Computed values

When B2 Ru2 Sm1 (Fddd) is calculated with r2SCAN, the formation energy is -0.6 eV/atom. When WNiB (Pnma) is calculated with r2SCAN, the volume is 10 Å³/atom. We ran r2SCAN+U+rVV10 on CoSn₂F₆·6H₂O (P-1) and found that its energy above hull is 0.0 meV/atom, its density is 3.02 g/cm³ and its formation energy with spin-orbit coupling is -1.530 eV/atom. When spinel hafnium(IV) nitride is calculated with HSE06, the calculated least direct gap is 2.09 eV, the calculated band gap with spin-orbit coupling is 1.94 eV and the calculated least direct gap with spin-orbit coupling is 2.07 eV. In experiments on Hf3N4 (I-43d), the band gap is 1.8 eV (at an unstated temperature, by x-ray absorption and emission). In experiments on Hf3N4 (cubic (c-Hf3N4), I-43d), the band gap is 1.8 eV. We ran r2SCAN on Pd5 Sn1 Zr1 (P4/mmm) and found that its nearest neighbours (Pd–Sn) is 2.68 Å, its nearest neighbours (Pd–Pd) is 2.80 Å and its nearest neighbours (Zr–Pd) is 2.80 Å. When Au2 Mg5 Rh1 (Pbam) is calculated with r2SCAN, the electrons per atom (filled shells, Rh 4d) is 9.0, the band centre from the Fermi level (filled shells, Rh 4d) is -2.14 eV, the electrons per atom (filled shells, Au 5d) is 9.8 and the band centre from the Fermi level (filled shells, Au 5d) is -5.26 eV. We ran r2SCAN on Ba2CuTeO6 (I4/mmm) and found that its electrons per atom (filled shells, Ba 5p) is 5.9, its band centre from the valence band top (filled shells, Ba 5p) is -10.53 eV, its electrons per atom (filled shells, Cu 3d) is 9.2, its band centre from the valence band top (filled shells, Cu 3d) is -2.09 eV, its electrons per atom (filled shells, Te 5s) is 0.7 and its band centre from the valence band top (filled shells, Te 5s) is -9.60 eV. We ran r2SCAN+rVV10 on La4 S8 Y3 (C2/m) (remark: metallic, and in good metals electrons carry most of the heat) and found that its bulk over shear modulus is 1.77, its longitudinal sound speed is 5.31 km/s, its transverse sound speed is 3.01 km/s, its mean sound speed is 3.35 km/s, its Debye temperature is 343 K and its minimum lattice thermal conductivity is 0.74 W/(m K). When Cu1 La1 Ni4 (Cmmm) is calculated with r2SCAN, the field gradient Vzz (La) is 6.96 ×10²¹ V/m², the field gradient's asymmetry (La) is 0.12, the quadrupole coupling size (La) is 34.7 MHz, the highest NQR line (La) is 7.42 MHz, the field gradient Vzz (Cu) is -5.81 ×10²¹ V/m² and the field gradient's asymmetry (Cu) is 0.92. When As2 H3 Na1 O7 (C2/m) is calculated with r2SCAN, the formation energy is -1.3 eV/atom. When Cu4 Lu1 Si4 U1 (P4/mmm) is calculated with r2SCAN, the states at the Fermi level is 0.31 per eV per atom. When Hf1 Rh4 Zn3 (R-3m) is calculated with r2SCAN, the resistivity times mean free path along worst axis is 14.5 ×10⁻¹⁶ Ω m².